Computed values

Task: estimate the r2SCAN result for La$_2$NiAlO$_6$ (space group R$\bar{3}$) (AFM, alternating (10$\bar{1}$1) planes).
Answer: maximum local spin moment 0.890 Bohr magnetons and ΔE relative to the ferromagnetic (FM) start -101.6 meV per Ni atom

Task: estimate the TASK result for CaMnSb$_2$ (space group P4/nmm) ((001) biaxial strain, ε = -1.5%).
Answer: maximum local spin moment 4.289 Bohr magnetons

Q: What does PBEsol give for Cs2LiCrH6 (space group P-3m1) (spins alternating (10-10) planes)?
A: The maximum local spin moment is 2.856 Bohr magnetons and the energy difference ΔE relative to the ferromagnetically initialised solution is -0.40 meV per Cr atom.

Task: estimate the PBEsol result for Ba2MnWO6 (space group Fm-3m, #225) (P = 10 GPa).
Answer: maximum local spin moment 3.587 Bohr magnetons
When Ba2MnWO6 (cubic double perovskite, Fm-3m) at ambient pressure is measured, the ordered moment is 4.5 μB (for Mn, 2 K, neutron powder diffraction).

Q: What does GAM give for FeSbO$_4$ (space group I4$_1$md)?
A: The maximum local spin moment is 3.996 Bohr magnetons.

Q: What does r2SCAN give for CsRbMgCrH$_6$ (space group P3m1) (FM spin arrangement)?
A: The maximum local spin moment is 1.582 Bohr magnetons.

Q: What does HSE06 give for Li$_2$MnSnSe$_4$ (space group I$\bar{4}$)?
A: The maximum local spin moment is 4.465 Bohr magnetons.

Task: estimate the HSE06 result for LaFeO3 (space group P4/mbm).
Answer: maximum local spin moment 4.175 Bohr magnetons
When LaFeO3 (orthorhombic perovskite, Pnma) is measured, the ordered moment is 4.6 μB (for Fe).